WS2 (space group P-6m2) | DFT (r2SCAN) | refractive index for light polarized perpendicular to the c axis 3.583 | index of refraction for c-polarized light 2.191; vs observed: WS2 (P63/mmc): refractive index = 3.75 (at 1550 nm, in the basal plane, spectroscopic ellipsometry); WS2 (layered, uniaxial, P63/mmc): refractive index = 2.44 (at 1550 nm, along c, spectroscopic ellipsometry)
SrLa2Se4 (space group I-42d), holes | HSE06+SOC | maximum PF/τ at room temperature 9.3 ×10¹⁰ W/(m K² s) | maximum PF/τ at 600 K 25 ×10¹⁰ W/(m K² s) | maximum PF/τ at 900 K 36 ×10¹⁰ W/(m K² s)
MgMnGe (space group P4/nmm) | DFT (r2SCAN) | average linear coefficient of thermal expansion (CTE) at 100 K 10.2 ppm/°C | average linear coefficient of thermal expansion (CTE) at 200 K 15.1 ppm/°C | average linear coefficient of thermal expansion (CTE) at room temperature 16.4 ppm/°C | average linear coefficient of thermal expansion (CTE) at 400 K 16.9 ppm/°C | average linear coefficient of thermal expansion (CTE) at 500 K 17.1 ppm/°C | average linear coefficient of thermal expansion (CTE) at 700 K 17.2 ppm/°C
AgHgPS4 (space group Pc), holes | HSE06+SOC | S (600 K, doping 1e+18 cm⁻³) 614 μV/K | S (600 K, doping 1e+19 cm⁻³) 417 μV/K | S (600 K, doping 1e+20 cm⁻³) 229 μV/K | S (600 K, doping 1e+21 cm⁻³) 82 μV/K
clinosafflorite (CoAs2) | DFT (r2SCAN) | phonon band center 219 cm^-1 | first-moment Debye temperature 420 K | width of the widest forbidden frequency range between phonon bands 0 cm^-1 | zero-point energy (ZPE) 40.7 meV/atom | specific isochoric heat capacity c_v at T = 298 K 0.325 J/(g K)
BaTe3 (space group P-421m) | r2SCAN+rVV10 and r2SCAN | dominant Raman mode frequency 144 cm^-1 | percentage of the total Raman spectral area in the strongest line 49 | Raman scattering efficiency S of the strongest mode 86000 ×10⁻⁹ per cm per sr | differential Raman cross section per unit volume summed over all lines 170000 ×10⁻⁹ per cm per sr | mean ε_∞ 11.25
Sr2Al2GeO7 (space group P21), holes | HSE06+SOC (remark: The holes are so heavy that they may hop rather than move in bands, which the calculation assumes) | maximum PF/τ at room temperature 7.4 ×10¹⁰ W/(m K² s) | maximum PF/τ at 600 K 8.7 ×10¹⁰ W/(m K² s) | maximum PF/τ at 900 K 8.6 ×10¹⁰ W/(m K² s)
Mg3Si4O10(O2) (space group Cc) | r2SCAN and r2SCAN+rVV10 (remark: signs depend on the cell's orientation) | electrooptic constant r53 0.00 pm/V | electrooptic constant r31 0.00 pm/V
LiAg3O2 (space group Ibam) | DFT (r2SCAN) | Li RMS displacement per axis at 0 K 0.085 Å | Ag RMS displacement per axis at 0 K 0.045 Å | O RMS displacement per axis at 0 K 0.060 Å
SrAg2SiSe2S2 (space group C2) | DFT (r2SCAN) | dominant Raman mode frequency 302 cm^-1 | percentage of the total Raman spectral area in the strongest line 34 | Raman scattering efficiency S of the strongest mode 1200 ×10⁻⁹ per cm per sr | differential Raman cross section per unit volume summed over all lines 3700 ×10⁻⁹ per cm per sr | mean ε_∞ 6.16
ZnWO4 (space group P2/c), electrons | HSE06+SOC | S (900 K, doping 1e+18 cm⁻³) -710 μV/K | S (900 K, doping 1e+19 cm⁻³) -512 μV/K | S (900 K, doping 1e+20 cm⁻³) -317 μV/K | S (900 K, doping 1e+21 cm⁻³) -144 μV/K
La2IrIn8 (space group P4/mmm) | DFT (r2SCAN) | energy below which phonons contribute half of the electrical resistivity at 77 K 9.3 meV